rhombohedral GeSb2STe3 [R3m, rhombohedral]; AM05; calculated E_g^dir: 0.334 eV
In6Te5S, freestanding sheet; RPBE (remark: doubtful: it includes the strain energy of another functional's geometry); mixing enthalpy ΔH_mix with respect to InTe and InS in the same 2D structure: 8.641 meV per atom
orthorhombic SrZrO3 [Imma, orthorhombic]; DFT-PBEsol; V/N: 13.8 Å3/atom [measured: SrZrO3 (Pnma): volume = 13.79 Å³/atom (diffraction)]
Ga3Te2Se [Cm], sheet, 1 layer; PBE+D3(BJ); average nearest-neighbour interatomic distance: 2.521 angstrom; thickness t measured between outermost atomic centres: 5.548 angstrom; unit-cell parameter a: 4.002 angstrom; b: 23.04 angstrom
γ-GaSe [R3m], As substituting for Se (site 1 of 2), under -1% of biaxial strain in the (0001) plane, 1 in 14; DFT (LDA) (remark: doubtful: it includes the strain energy of another functional's geometry); substitution energy: 1.35 eV
trigonal ordered InSe0.5S0.5 [P-3m1, trigonal], freestanding sheet, 1-layer-thick film; PBE+D3(BJ); energy of cleavage: 0.30 J/m2
rhombohedral ordered Sn0.2Ge0.8S0.2Te0.8 [R3m, rhombohedral], point defect Br_Te (site 2 of 4), with 8.33% bromine; LAK; calculated largest E_g near the Fermi energy: 0.543 eV; calculated energy gap between occupied and unoccupied states: 0.000 eV
Bi2InSbS2Te4, point defect Pb_Bi (site 2 of 2) in a sheet, 1/4 substitution; DFT-r2SCAN; WF: 5.57 eV
Li2AgAlN2 [Pmn21], (100) surface, 6.4 Å film; DFT (LDA) (remark: doubtful: the cells may differ in a second way, such as a distortion that only some of them made, so their differences needn't come from the stated change); calculated E_g: 1.33 eV
trigonal TiSSe [P3m1, trigonal], freestanding sheet, 5 layers thick; PBE+D3(BJ); electronic density of states near the Fermi level (within about 0.2 eV): 0.246 states/eV per atom
trigonal HfZr2CN2 [P-3m1, trigonal], point defect N_C (q = 0), calculated in a cell of 24 atoms; DFT-PBEsol; average outward movement of the atoms coordinating the defect site: 0.006 angstrom; maximum change in position of a host atom: 0.019 angstrom
K2AgSbCl6 [Fm-3m]; PET-OMAD-S (machine-learned potential); heat of formation: -1.24 eV per atom